Calculated properties

TiPt2Al5 (I4/mmm)
functional: HSE
cell volume per atom: 15.1 Å³/atom

ordered Hg0.5Cd0.5S0.5Te0.5 (R3m)
functional: GGA-PBEsol
cell volume per atom: 29.7 Å³/atom

Cu2CaGeSe4 (I-42m)
functional: HSE
calculated bandgap: 1.78 eV

YPt2P2 (P4/nmm)
functional: rMS-RPBEl
formation energy from the elements: -0.95 eV atom⁻¹

Sc4Pd4SnPb (P4/mbm)
functional: SOGGA11
remark: doubtful: it includes the strain energy of another functional's geometry
formation energy from the elements: -0.89 eV atom⁻¹

InAlSe3 (Cmc2_1), biaxial ε∥ = -1.5%, (010) plane
functional: PET-OMAD-S+D3(BJ) (machine-learned potential)
strain-induced change in total energy: 3.862 meV atom⁻¹
mean in-plane stress (negative in compression): -1.728 GPa

Rb2TeCl4Br2 (I4/mmm), using the Cs2TeCl4Br2 cell parameters
functional: DD-RSH-CAM
calculated min. direct gap: 4.678 eV

Hf4N3 (C2/m)
functional: PET-MAD-S 1.6 (machine-learned potential)
arithmetic mean of the Voigt and Reuss shear moduli: 133.0 GPa
modulus of elasticity (Hill average): 328.0 GPa
ν (Hill average): 0.233
longitudinal acoustic velocity (polycrystalline average): 5.301 km/s
polycrystalline shear wave velocity: 3.128 km/s
θD from elastic constants: 436.7 K

InBN2 (P3m1)
functional: DD-PBE0
calculated bandgap: 1.66 eV

UNi2Ge2 (I4/mmm)
functional: MACE-MPA-0 (machine-learned potential)
cell volume per atom: 16.0 Å³/atom
experimental value: volume = 15.96 Å³/atom (diffraction)

Ti4MnSe8 (R-3m)
functional: HSE
net magnetization: 0.38 Bohr magnetons per atom

ordered MnIn0.5Al0.5 (P4/mmm)
functional: LDA
calculated bandgap: 0.00 eV